Computed values

Crystal  Space group  Case  Theory  Remark  Result  lab value
Pb3ZrTi2O9  #65  at 4 gigapascals  r²SCAN  -  mean electron effective mass 0.74 m_e  -
ordered Hf0.5Zr0.5  #187  -  GGA-PBE  doubtful: it includes the strain energy of another functional's geometry  energy relative to the CuPt type structure -62.96 meV/atom  -
Ta2W3CrC6  #8  -  GGA-PBEsol  doubtful  density of states within about 0.4 eV of the Fermi level 0.449 states/eV per atom  -
AlB2N2P  #187  -  PBE0  -  calculated smallest direct gap 0.972 eV  -
GeO2  Pa-3  at 3 GPa  GGA-PBE  -  calculated smallest direct gap 1.272 eV  GeO2 (rutile, P42/mnm) at ambient pressure: band gap 4.6 eV (single crystal, spectroscopic ellipsometry)
CdZnSe2  P3m1  -  GGA-PBE  doubtful  static dielectric constant 11  -
ordered MgS0.75Te0.25  #156  -  GGA-PBEsol  -  elastic constant C13 37.95 GPa; elastic constant C33 66.42 GPa; elastic constant C44 13.59 GPa; Poisson's ratio (Hill average) 0.363; longitudinal speed of sound in a polycrystal 5.120 km/s; transverse speed of sound in a polycrystal 2.372 km/s  -
Li8HfO6  #148  -  GGA-PBEsol  doubtful  mean electron effective mass 1.49 m_e  -
GaTaAs2I2  #6  at 1 gigapascals  PBE+D3(BJ)  -  volume 25 Å³/atom  -
fcc nickel  -  -  rSCAN  -  density of states within about 0.2 eV of the Fermi level 1.244 states/eV per atom; mean Fermi velocity 3.532 10⁵ m/s; spin polarisation near the Fermi level -77.11 %; largest spin moment on one atom 0.814 μB  ordered moment 0.6 μB (for Ni, reduced to saturation at 0 K)
TaNb2WC2  #156  under biaxial strain of -3% in the (0001) plane  GGA-PBE  -  strain normal to the (0001) plane 1.940 %  -
GeSb2Se4  -  atomically thin sheet  DFT-LDA  doubtful  ionization energy 4.9 eV  -
HfGeSi4N8  #160  under biaxial strain of -2% in the (10-10) plane  GFN1-xTB (tight binding)  -  volume 9 Å³/atom  -
InGaAsSb  R3m  -  GGA-PBE  -  density of states within about 0.2 eV of the Fermi level 0.116 states/eV per atom  -
NbVO4  Cmmm  -  WC  -  density of states within about 0.2 eV of the Fermi level 0.658 states/eV per atom; spin polarisation near the Fermi level 92.43 %; largest spin moment on one atom 1.390 μB  -
AuSbO2  #166  in the unit cell of AuAlO2  GGA-PBE  -  density of states within about 0.2 eV of the Fermi level 0.443 states/eV per atom; mean Fermi velocity 4.637 10⁵ m/s  -
AlSb (aluminium antimonide)  #216  under biaxial strain of +1% in the (001) plane  GGA-PBE  doubtful  mean electron effective mass 0.16 m_e  unstrained AlSb (F-43m): electron mass 0.39 m_e (300 K)
RbYOTe  Pmm2  -0.75% biaxial strain in the (001) plane  GGA-PBEsol  without LO-TO splitting  highest zone-center phonon frequency 401 cm-1  -
NiBiSbTe4  -  atomically thin sheet  MS2  -  electron affinity 4.1 eV  -
defect chalcopyrite ZnGa2Se4  I-4  +2% biaxial strain in the (001) plane, other dimensions held  HSE06@PBE  -  calculated band gap 2.3 eV  unstrained ZnGa2Se4 (defect chalcopyrite, I-4): band gap 2.2 eV (298 K, approximate)
β-tin-type InSb  I-4m2  -  GGA-PBEsol  -  density of states at the Fermi level 0.398 states/eV per atom; mean Fermi velocity 12.38 10⁵ m/s  -
CuSn3O4  #123  -  GGA-PBE  -  net magnetic moment 0.1 μB/atom  -
K2GaBO4  #216  at 7.5 gigapascals  GW (G₀W₀@PBE)  -  calculated smallest direct gap 6.111 eV  -
cubic gallium monoarsenide  -  under biaxial strain of +2% in the (110) plane  TASK  -  hole mass (harmonic mean over directions) 0.142 m_e  unstrained GaAs (F-43m): hole mass 0.45 m_e (valence band mass)